Na6Pb3P4S16 (R3m): theory against experiment

### Volume
| source | value | notes |
|---|---|---|
| experiment | 23.25 Å³/atom | 293 K, diffraction |
| DFT-r2SCAN | 23.46 Å³/atom | calculated |